Computed values

hexagonal BaTiTe3 (P6_3/mmc), biaxially strained by -2% in the (0001) plane by PET-MAD-S 1.6 (machine-learned potential) -> E_strained − E_unstrained 6.498 meV per atom, average of the two in-plane principal stresses (tension taken as positive) -1.693 GPa
CoNbS4, nanosheet by HSE06 -> IP 6.11 eV
monoclinic InTe (indium monotelluride) (C2/m) by PBEsol+D3(BJ) (remark: doubtful: the gap is so narrow that the bands may be crossed or inverted) -> calculated direct band gap 0.170 eV; vs experiment: InTe (I4/mcm): band gap 0.22 eV (polycrystal, optical absorption)
orthorhombic tridymite (silica) (C222_1), biaxially strained by +1% in the (100) plane by RPBE -> calculated direct band gap 6.073 eV; vs experiment: unstrained SiO2 (P42/mnm): optical gap 8.75 eV (single crystal, 290 K, optical absorption threshold)
monoclinic PtNi5 (P2/m) by r2SCAN -> D(E) averaged from about 0.2 eV below to about 0.2 eV above EF 1.161 states/eV per atom, spin polarisation near the Fermi level -71.89 %, highest spin magnetic moment among all atomic sites 0.828 μ_B
orthorhombic Y3Sc4GaN8 (Pmmm), +2% [100] uniaxial strain by r2SCAN -> calculated direct band gap 0.536 eV
hexagonal ordered W0.75Mo0.25S2 (P-6m2), in the W3MoSe8 lattice by rev-vdW-DF2 -> average nearest-neighbour interatomic distance 2.448 Å, mean distance between the sulfur site and the 3 closest atoms 2.448 Å
FeMnPdNi (Pmmm) by PBE -> mean atomic volume 13.1 Å^3/atom